Calculated properties

With HSE06, we obtain for HfGeSi4C6 (#156) (2/2 superlattice) a calculated band-gap energy of 1.21 eV.
With SevenNet-l3i5+D3(BJ) (machine-learned potential), we obtain for a two-dimensional crystal of MoSeTe (bilayer, parallel stacking, Se over Te) an interlayer binding energy of the bilayer of 0.456 J/m².
With PET-OMat-S (machine-learned potential), we obtain for InBNSb (R3m) a heat of formation of 0.10 eV/atom.
With WC, we obtain for NiPdGeSi (Pm) (2 + 2 superlattice) a volume of 14.1 Å³/atom.
Calculations on Cr (#229) with LDA yield a volume of 10.9 Å³/atom. Measurements on it find a volume of 11.99 Å³/atom (diffraction).
Calculations on MgZnO2 (#115) with SevenNet-l3i5 (machine-learned potential) yield a heat of formation of -2.02 eV/atom.
With r2SCAN+rVV10, we obtain for Co6NiPd (#25) (1/1 superlattice) (remark: doubtful: it includes the strain energy of another functional's geometry) a heat of formation of 0.04 eV/atom.
With SevenNet-l3i5 (machine-learned potential), we obtain for Hf3Zr3O2 (#150) (1/1 superlattice) a heat of formation of -1.38 eV/atom.